PBE run on Zr3CN2 [C2/m], +3.6% shear strain between [001] and [010] finished: electronic density of states near the Fermi level (within about 0.4 eV) = 0.291 states/eV per atom, E_strain = 7.962 meV/atom, shear stress = 5.659 GPa
r2SCAN run on In₂SrAs₂ [No. 194], [112̄0] axis strained uniaxially by -3.6% (remark: without LO-TO splitting) finished: highest phonon wavenumber at q = 0 (without LO–TO splitting) = 215 1/cm
MACE-MPA-0 (machine-learned potential) run on W₃SO₁₂ [No. 47] finished: lowest zone-center optical phonon frequency (negative if imaginary) = -612.8 1/cm
CHGNet 0.3.0 (machine-learned potential) run on antiperovskite InSc₃B, under 6 GPa pressure finished: mean atomic volume = 19 Å3/atom [experiment: InSc3B (Pm-3m) at ambient pressure: volume 18.96 Å³/atom (diffraction)]
PBE+D3(BJ) run on PtSn₂S₆ [No. 164] (remark: doubtful) finished: m_h* (harmonic average over directions) = 1.511 m_0
SevenNet-0 (machine-learned potential) run on NbTiN2 [P4/mmm], on the lattice of HfTiN2 finished: K_0 = 262 GPa
LDA run on ZnMgPI [No. 156] finished: elastic constant C33 = 45.86 GPa, elastic constant C44 = 3.50 GPa, polycrystalline Poisson's ratio ν (Hill average) = 0.397, longitudinal wave velocity of the polycrystalline aggregate = 3.497 km s⁻¹, polycrystalline shear wave velocity = 1.448 km s⁻¹, Debye temperature derived from elastic moduli = 163.7 K
PBE+U run on Cr₂FeO₅ [No. 38] finished: ΔH_f = -2.0 eV/atom
LDA run on Mo₃WSe₃Te₅ [No. 156], [11̄00], [0001] shear strain component = +2.25% (remark: doubtful) finished: m_h* (harmonic average over directions) = 2.370 m_0
PBEsol run on Ge5SiN8 [F-43m] finished: mean atomic volume = 10 Å3/atom
PBEsol run on YScN₂ [No. 123] finished: G_VRH = 141.1 GPa, Hill Young's modulus E_H = 338.0 GPa, elastic constant C11 = 372.5 GPa, elastic constant C12 = 93.80 GPa, elastic constant C13 = 90.99 GPa, elastic constant C33 = 380.7 GPa
PBEsol run on ordered Sn₀.₁₂₅Ge₀.₈₇₅ [No. 8] finished: electronic density of states near the Fermi level (within about 0.2 eV) = 0.034 states/eV per atom
WC run on ordered Mg₀.₂₅Zn₀.₇₅S [No. 156] finished: calculated E_gap = 2.2 eV [experiment: Mg0.25Zn0.75S (alloy, P63mc): band gap 3.95 eV (film, 300 K, optical transmission)]
MACE-MPA-0 (machine-learned potential) run on Sn₂CuCdO₆ [No. 146] finished: lowest zone-center optical phonon frequency (negative if imaginary) = 100.8 1/cm
PBEsol run on WTaP₂Cl₂ [No. 187] (remark: doubtful: it includes the strain energy of another functional's geometry) finished: ΔH_f = -0.1 eV/atom
PW91 run on ordered Sn₀.₂₅Si₀.₇₅ [No. 156], +0.8% (0001) biaxial strain finished: E_strain = 1.585 meV/atom, mean biaxial stress (tension positive) = 1.228 GPa
MACE-MPA-0 (machine-learned potential) run on MnCdSSe [No. 160] (remark: not the ground state) finished: mean atomic volume = 21 Å3/atom
PBEsol run on TaSiC₂ [No. 156], under 3 GPa pressure finished: electronic density of states near the Fermi level (within about 0.4 eV) = 0.304 states/eV per atom
CHGNet 0.3.0 (machine-learned potential) run on tetragonal GaAgS₂ (remark: without LO-TO splitting) finished: highest phonon wavenumber at q = 0 (without LO–TO splitting) = 272 1/cm [experiment: highest zone-centre phonon 368 cm⁻¹ (a transverse E mode)]
PBEsol run on Ba2PCl [R-3m] (remark: doubtful) finished: static dielectric constant κ = 17
WC run on PrAs [No. 225] finished: electronic density of states near the Fermi level (within about 0.2 eV) = 6.160 states/eV per atom, mean magnitude of the group velocity on the Fermi surface = 0.349 10⁵ m/s, spin polarisation in the vicinity of the Fermi level = 98.34 %, maximum spin magnetic moment on a single atom = 1.914 μ_B
PBEsol run on Pd3Nb2Se8 [Pbam], -1% biaxial strain in the (001) plane finished: mean atomic volume = 22 Å3/atom
LDA run on Zn₃Mg₄O₇ [No. 8], [001] axis strained uniaxially by +1.5% finished: electron effective mass = 0.28 m_0
r2SCAN run on fcc Ni finished: elastic constant C12 = 181.8 GPa, elastic constant C44 = 146.3 GPa, maximum spin magnetic moment on a single atom = 0.721 μ_B [experiment: C12 147.3 GPa (single crystal, 293 K, adiabatic), C44 123.5 GPa (single crystal, 298 K), ordered moment 0.6 μB (for Ni, reduced to saturation at 0 K)]
PBE run on ZnCa₄O₅ [No. 139], under uniaxial strain of +1.6% in the [001] direction, other dimensions fixed finished: electron effective mass = 0.45 m_0
r2SCAN run on Ta₂Nb₃V₂C₇ [No. 160] finished: mean atomic volume = 11 Å3/atom
PBEsol run on beta-Ge₃N₄ (remark: without LO-TO splitting) finished: highest phonon wavenumber at q = 0 (without LO–TO splitting) = 890 1/cm [experiment: Ge3N4 (Fd-3m): highest zone-centre phonon 856 cm⁻¹ (powder, Raman spectroscopy)]
PBE run on CsCl-type RbCl finished: mean atomic volume = 32 Å3/atom [experiment: RbCl (Fm-3m): volume 35.60 Å³/atom (diffraction)]
PBEsol run on Cu₃Sr₂O₅ [No. 71], -1% (100) biaxial strain finished: a = 3.442 Å, lattice constant b = 3.875 Å, cell parameter along the c axis = 18.17 Å, ρ_calc = 6.111 g/cm^3, average nearest-neighbor distance ⟨d_NN⟩ = 2.058 Å, minimum first-shell distance around Sr = 2.588 Å
PBE run on HfSiC₂ [No. 160] finished: elastic constant C11 = 284.1 GPa, elastic constant C12 = 89.81 GPa, elastic constant C13 = 94.13 GPa, elastic constant C33 = 361.1 GPa, elastic constant C44 = -2.77 GPa
PBEsol run on NbZrF₆ [No. 225] finished: ΔH_f = -3.0 eV/atom
PBE+D3(BJ) run on ordered MgBr₀.₅Cl₁.₅ [No. 12] finished: ρ_calc = 2.779 g/cm^3, average nearest-neighbor distance ⟨d_NN⟩ = 2.530 Å, a = 12.08 Å, lattice constant b = 7.328 Å, cell parameter along the c axis = 8.634 Å, conventional unit-cell parameter β = 132.8 degrees